Computed values

HSE06 gives monoclinic chromium(III) chloride [C2/m, #12] a calculated bandgap energy of 3.86 eV. When it is measured, the optical gap is 3.1 eV (monoclinic layered, optical transmission).
r2SCAN gives tetragonal Sr₂Pt₃AgSb₄ [P4̄m2, #115] a calculated bandgap energy of 0.00 eV.